DFT results

orthorhombic ZnGa2SnN4 in Pmm2, #25; PET-OMat-S (machine-learned potential); volume 12.9 Å³ per atom
tetragonal Sn2PbSi5 in P-42m, #111; DFT-HSE06; volume 25.6 Å³ per atom
KAuSe2 in P4/mbm; DFT-HSE06; lowest optical phonon at the zone centre (negative if imaginary) 15.19 cm⁻¹
tetragonal cadmium(II) telluride in P4_2/mnm, #136; DFT-PBEsol; theoretical smallest direct gap 0.758 eV; vs experimental value: CdTe (F-43m): band gap = 1.51 eV (single crystal, 300 K, optical absorption)